Simulation summary

Within HSE06@PBE, GeSi2N4 in Cc (uniaxial strain ε = +0.8% along [100]) is found to have a computed smallest direct gap of 4.851 eV.
Within DFT (PBE), Y2GeMoS8 in I-4m2 (under biaxial strain of -1% in the (001) plane) is found to have a computed smallest direct gap of 0.797 eV.
Within HSE06@PBE, CsLiPb2Cl6 in P4/mmm is found to have a computed smallest direct gap of 2.240 eV.
MoS3 in P21/m was studied in HSE06 hybrid DFT, where its computed smallest direct gap equals 1.237 eV.
CsAu3O2 in P-3m1 was studied in HSE06+D3(BJ), where its computed smallest direct gap equals 3.093 eV.
21R-SiC in R3m (+1% [0001] uniaxial strain, lateral dimensions fixed) was studied in GFN1-xTB (tight binding), where its computed smallest direct gap equals 2.963 eV. In the lab, unstrained SiC (cubic, F-43m) shows a smallest direct gap of 6.0 eV (300 K).
Within r2SCAN meta-GGA, RbHgF3 in Pm-3m (+3% biaxial strain in the (001) plane) is found to have a computed smallest direct gap of 2.861 eV.
Within HSEsol, 1T-HfS2 is found to have a computed smallest direct gap of 2.613 eV.
Within GLLB-SC, ordered Sn0.125Si0.875 in Cm is found to have a computed smallest direct gap of 0.698 eV.
ScCu2InO4 in P-3m1 was studied in GW (G₀W₀@PBE), where its computed smallest direct gap equals 2.457 eV.
ordered Ga0.2Al0.8As in Cm (at the lattice parameters of GaAl4P5) was studied in HSE06@PBE, where its computed smallest direct gap equals 2.497 eV.
HfZrGe2O8 in P2 was studied in DFT (PBEsol), where its computed smallest direct gap equals 3.135 eV.
Mg3Zn3SSe5 in P3m1 was studied in HSE06 hybrid DFT, where its computed smallest direct gap equals 2.911 eV.
2H-WTe2 was studied in LDA+SOC, where its computed smallest direct gap equals 0.817 eV.
Within DFT (PBE), Cd3InAlO6 in R3m (at 10 GPa) (remark: doubtful: the gap is so narrow that the bands may be crossed or inverted) is found to have a computed smallest direct gap of 0.091 eV.
hexagonal MoTe2 (under biaxial strain of +1% in the (0001) plane) was studied in GW (G₀W₀@LDA), where its computed smallest direct gap equals 1.273 eV. In the lab, unstrained MoTe2 (P63/mmc) shows a smallest direct gap of 1.06 eV (spectroscopic ellipsometry).
Within PBE0@PBE, MgHgTe2 in R3m is found to have a computed smallest direct gap of 1.558 eV.
ordered In0.5Ga0.5Se in R3m (at the lattice parameters of InGaS2) was studied in HSE06@PBE, where its computed smallest direct gap equals 1.554 eV.
Within DFT (PBEsol), rutile-type ZrO2 (at the lattice parameters of SnO2) is found to have a computed smallest direct gap of 3.540 eV. Experiment gives unstrained ZrO2 (monoclinic, P21/c) a smallest direct gap of 5.3 eV (electron energy loss spectroscopy).
NaSbSeTe in R3m was studied in DFT (PBE), where its computed smallest direct gap equals 1.179 eV.
Within PBE+D2, ordered CdSe0.5Te0.5 in P3m1 is found to have a computed smallest direct gap of 0.171 eV.
Rb2PbCl6 in Fm-3m was studied in BLYP, where its computed smallest direct gap equals 0.701 eV.
ordered Ta1.5Nb0.5O5 in Pm (under biaxial strain of +0.8% in the (001) plane) was studied in r2SCAN meta-GGA, where its computed smallest direct gap equals 3.203 eV.
Within HSEsol, AgYOS in Pmm2 (at the lattice parameters of KYOS) is found to have a computed smallest direct gap of 1.069 eV.